{"compound": "Sr2RuNbO6", "space_group": "P4/mmm", "method": "SevenNet-0 (machine-learned potential)", "polycrystalline shear modulus in the Voigt-Reuss-Hill approximation [GPa]": 62.88, "aggregate Young's modulus Y (VRH) [GPa]": 166.5, "elastic stiffness constant C11 [GPa]": 245.6, "elastic stiffness constant C12 [GPa]": 139.6, "elastic stiffness constant C13 [GPa]": 101.8, "elastic stiffness constant C33 [GPa]": 245.1}
{"compound": "tetragonal Mn2Ir3Pt3B2", "space_group": "P4mm, tetragonal", "method": "MACE-MPA-0 (machine-learned potential)", "polycrystalline shear modulus in the Voigt-Reuss-Hill approximation [GPa]": 49.83, "aggregate Young's modulus Y (VRH) [GPa]": 139.0, "elastic stiffness constant C11 [GPa]": 408.7, "elastic stiffness constant C12 [GPa]": 124.4, "elastic stiffness constant C13 [GPa]": 130.6, "elastic stiffness constant C33 [GPa]": 387.2}
{"compound": "hcp metallic lead", "space_group": "P63/mmc, hexagonal", "method": "PET-MAD-S 1.6 (machine-learned potential)", "polycrystalline shear modulus in the Voigt-Reuss-Hill approximation [GPa]": 5.54, "aggregate Young's modulus Y (VRH) [GPa]": 15.90, "elastic stiffness constant C11 [GPa]": 54.01, "elastic stiffness constant C12 [GPa]": 40.09, "elastic stiffness constant C13 [GPa]": 31.91, "elastic stiffness constant C33 [GPa]": 58.68, "lab value": "Pb (Fm-3m): shear modulus 5.5 GPa (293 K), Young's modulus 16 GPa"}
{"compound": "rhombohedral PbSnSSe", "space_group": "R3m, rhombohedral", "method": "PET-OMAD-S (machine-learned potential)", "polycrystalline shear modulus in the Voigt-Reuss-Hill approximation [GPa]": 24.67, "aggregate Young's modulus Y (VRH) [GPa]": 64.00, "elastic stiffness constant C11 [GPa]": 85.18, "elastic stiffness constant C12 [GPa]": 29.99, "elastic stiffness constant C13 [GPa]": 43.86, "elastic stiffness constant C33 [GPa]": 67.30}
{"compound": "SiSn", "space_group": "Imm2", "method": "MACE-MPA-0 (machine-learned potential)", "polycrystalline shear modulus in the Voigt-Reuss-Hill approximation [GPa]": 18.18, "aggregate Young's modulus Y (VRH) [GPa]": 49.20, "Hill-averaged Poisson ratio": 0.353, "Vickers hardness (empirical model) [GPa]": 2.746, "polycrystalline longitudinal sound velocity [km s⁻¹]": 4.356, "polycrystalline shear wave velocity [km s⁻¹]": 2.077}
{"compound": "trigonal InGaAlSb3", "space_group": "P3m1, trigonal", "method": "r2SCAN+D3(BJ)", "polycrystalline shear modulus in the Voigt-Reuss-Hill approximation [GPa]": 26.84, "aggregate Young's modulus Y (VRH) [GPa]": 68.57, "elastic stiffness constant C11 [GPa]": 90.15, "elastic stiffness constant C12 [GPa]": 35.51, "elastic stiffness constant C13 [GPa]": 26.81}
{"compound": "trigonal SiGe", "space_group": "P3m1, trigonal", "method": "DFT (PBEsol)", "polycrystalline shear modulus in the Voigt-Reuss-Hill approximation [GPa]": 56.83, "aggregate Young's modulus Y (VRH) [GPa]": 138.4, "elastic stiffness constant C11 [GPa]": 165.3, "elastic stiffness constant C12 [GPa]": 44.85, "elastic stiffness constant C13 [GPa]": 35.11}
{"compound": "rock-salt tin(II) sulfide", "space_group": "Fm-3m, cubic", "method": "vdW-DF2", "polycrystalline shear modulus in the Voigt-Reuss-Hill approximation [GPa]": 29.33, "aggregate Young's modulus Y (VRH) [GPa]": 72.96, "E − E(Pnma) [meV/atom]": 16.59, "lab value": "SnS (Pnma): shear modulus 23.11 GPa (polycrystal, 97% dense, ultrasonic speeds), Young's modulus 39.6 GPa (ultrasonic pulse echo)"}